Formula; Space group; Case; measured; Theory; Remark; V/N [A^3/atom]
NbMo2Al; P4/mmm; -; -; PET-MAD-S 1.6 (machine-learned potential); -; 15.8
RuNi intermetallic; #129; -; -; MACE-MPA-0 (machine-learned potential); -; 12.6
Cr2CN; P-6m2; 1 + 1 superlattice; -; r²SCAN; -; 8.2
Mo2RhCu5 intermetallic; #38; -; -; r²SCAN; -; 12.9
tungsten boride (WB2); #166; -; WB2 (P6/mmm): volume 8.03 Å³/atom (diffraction); GGA-PBEsol; -; 9.1
ScTiAu2 intermetallic; #25; 1 + 1 superlattice; -; rMS-RPBEl; doubtful; 18.3
LaFeC2; Cc; -; -; r²SCAN; doubtful; 13.9
Lu2SbAs; R-3m; -; -; r²SCAN; -; 25.3
reidite (ZrSiO4); I41/a; -; volume 9.81 Å³/atom (diffraction); MACE-MPA-0+D3(BJ) (machine-learned potential); -; 10.1
hafnium titanium selenide (HfTiSe3); #11; -; -; GGA-PBEsol; -; 20.6
ZrTiSe2S2; #6; 1 + 1 superlattice; -; rev-vdW-DF2; -; 22.0
zinc selenide (ZnSe); #136; -; ZnSe (F-43m): volume 22.76 Å³/atom (diffraction); GGA-PBEsol; -; 23.6